barium nickel tantalate (P-3m1, No. 164) / HSE06+D3 / spin magnetic moment μS on the nickel atom: 1.74 Bohr magnetons
cubic boron phosphide / LDA / shear modulus (isotropic average): 169 GPa / Young's modulus (isotropic average): 383 GPa / ν_iso: 0.136 / single-crystal elastic constant C11: 358 GPa / single-crystal elastic constant C12: 84.5 GPa / single-crystal elastic constant C13: 84.5 GPa [experiment: shear modulus = 136 GPa, Young's modulus = 362 GPa (polycrystal, nanoindentation), Poisson's ratio = 0.19, C11 = 315 GPa (zincblende), C12 = 100 GPa (zincblende, 298 K, Brillouin scattering)]
Rb(H2SeO3)(HSeO3) (P2_12_12_1, No. 19) / HSEsol / cell volume per atom: 13.6 Å^3/atom [experiment: volume = 13.84 Å³/atom (diffraction)]
spinel CdCr2Se4 (Fd-3m) / SCAN / calculated E_gap: 0.87 eV [experiment: band gap = 1.32 eV (spinel)]
scheelite YLF / HSE06 / Debye temperature θD: 436 K
Cu2Sb-type dimanganese antimonide / r²SCAN / net magnetic moment μ: 0.29 Bohr magnetons per atom [experiment: saturation moment per atom = 0.624 μB]
spinel LiTi2O4 / PBE+D3 (remark: the same as without the splitting, since it is a metal in PBE+D3) / top Γ-point phonon frequency ν_max with the long-range dipole-dipole (LO-TO) correction: 629 cm-1
manganese tungstate (P2/c, No. 13) / HSEsol / cell volume per atom: 11.3 Å^3/atom [experiment: volume = 11.50 Å³/atom (diffraction)]
alpha-alumina / vdW-DF3-opt2 / incompressibility: 241 GPa [experiment: bulk modulus = 253 GPa (trigonal)]
monoclinic lanthanum niobate / PBE+D3 / cell volume per atom: 13.9 Å^3/atom [experiment: volume = 13.95 Å³/atom (diffraction)]
AlSb (F-43m) / GGA-PBE / incompressibility: 49 GPa [experiment: bulk modulus = 58 GPa (zincblende)]
silicon tetraiodide (Pa-3, No. 205) / GGA-PBEsol / E_f: -0.33 eV atom⁻¹ [experiment: formation enthalpy = -189.5 kJ/mol (298 K)]
FeSb2O4 (P4_2/mbc, No. 135) / HSE06+D3 (remark: D3 may have made this false; the highest of several in any direction) / longitudinal optical phonon frequency at the Γ point: 742 cm-1
rock-salt NaF (Fm-3m) / r2SCAN-L / Γ-point TO mode frequency: 262 cm-1 [experiment: zone-centre TO phonon = 238.9 cm⁻¹]
K3Cr2P3S12 (P2_1/c, No. 14) / revPBE (remark: it relaxed far from the starting structure) / E_f: -0.72 eV atom⁻¹
γ'-MoC (P63/mmc) / r2SCAN+D4 / lattice parameter a: 3.009 angstrom / c-axis lattice parameter: 10.591 angstrom [experiment: a = 2.932, c = 10.97 Å (γ', TiP type, probably stabilised by oxygen or other impurities)]
1T-platinum disulfide, geometry from r2SCAN plus rVV10 nonlocal correlation / QSGW / calculated E_gap: 1.21 eV [experiment: band gap = 0.95 eV]
η-carbide-type Ti4Ni2O / LAK / net magnetic moment μ: 0.45 Bohr magnetons per atom
TlAgSe2 (P-31m, No. 162) / HSEsol / net magnetic moment μ: 0.07 Bohr magnetons per atom
spinel Er2CdS4 / AM05 / lattice parameter a: 11.079 angstrom [experiment: a = 11.118 Å (X-ray powder diffraction)]
β-gallium(II) sulfide (P6_3/mmc, No. 194) / r2SCAN+D4 / E_f: -0.78 eV atom⁻¹ [experiment: formation enthalpy = -210 kJ/mol (298 K, thermochemical tables)]
platinum diselenide (P-3m1, No. 164) / OFR2 (remark: without LO-TO splitting) / highest phonon wavenumber at q = 0 (without LO–TO splitting): 224 cm-1
ZrPt (Cmcm) / r²SCAN / energy of cohesion: 6.88 eV atom⁻¹
dhcp lanthanum / vdW-DF2 / lattice parameter a: 3.888 angstrom / c-axis lattice parameter: 12.482 angstrom [experiment: a = 3.774, c = 12.171 Å (α, hP4, 298 K)]